LDA+SOC gives YbPd₂Pt (P4/mmm) (+0.8% (001) biaxial strain) (remark: doubtful: the average over energy may be far from the value at the Fermi level itself, and can even change the other way) an electronic DOS in a window of about ±0.2 eV centered on the Fermi energy of 4.361 states/eV per atom.
As measured, Al2Cu (I4/mcm) has a volume of 14.96 Å³/atom (diffraction). PET-OMAD-S (machine-learned potential) predicts that Al₂Cu (I4₁/amd) has a volume per atom of 15 Å³ per atom.